Calculated properties

1. zircon-type LuPO4 (space group I41/amd): PBE, Reuss's bound, as under hydrostatic pressure bulk modulus B0 135 GPa; vs experimental value: bulk modulus = 169.3 GPa (Hill average of elastic constants measured by Brillouin scattering)